We ran r2SCAN+rVV10 on La4GeP2Se (space group P2/m, no. 10) and found that its bulk modulus is 72 GPa.
We ran r2SCAN on Sr3GaRhO6 (space group R-3c) and found that its bulk modulus is 126 GPa.
When Y2RuGe2 (space group C2/m, no. 12) is calculated with r2SCAN, the bulk modulus is 104 GPa.
We ran r2SCAN on Sc3Ru3As2P (space group P-62m, no. 189) and found that its bulk modulus is 171 GPa.
We ran r2SCAN on Gd3Zn11 (space group Immm, no. 71) and found that its bulk modulus is 82 GPa.
When La3ZnAlSe7 (space group P63) is calculated with r2SCAN+rVV10, the bulk modulus is 54 GPa.
We ran r2SCAN on YCo2Sn2 (space group P2_1/m, no. 11) and found that its bulk modulus is 86 GPa.
When InCrF6 (space group C2/m, no. 12) is calculated with r2SCAN+U+rVV10, the bulk modulus is 58 GPa.
We ran r2SCAN on CaMg2Ga6 (space group Immm, no. 71) and found that its bulk modulus is 58 GPa.
We ran r2SCAN on YNi2Al5 (space group Immm, no. 71) and found that its bulk modulus is 110 GPa.
When SrAgAl3 (space group Cmcm, no. 63) is calculated with r2SCAN, the bulk modulus is 64 GPa.
We ran r2SCAN on ScPd6Al (space group P4/mmm, no. 123) and found that its bulk modulus is 170 GPa.
When Sr2Au6Ge3 (space group P-62m, no. 189) is calculated with r2SCAN, the bulk modulus is 74 GPa.
When B3 beryllium sulfide is calculated with r2SCAN, the bulk modulus is 97 GPa. In experiments on it, the bulk modulus is 105 GPa.
We ran r2SCAN+rVV10 on AgMgGaSe3 (space group Cm, no. 8) and found that its bulk modulus is 56 GPa.
When Sc8Sb3PTe4 (space group R-3m, no. 166) is calculated with r2SCAN, the bulk modulus is 70 GPa.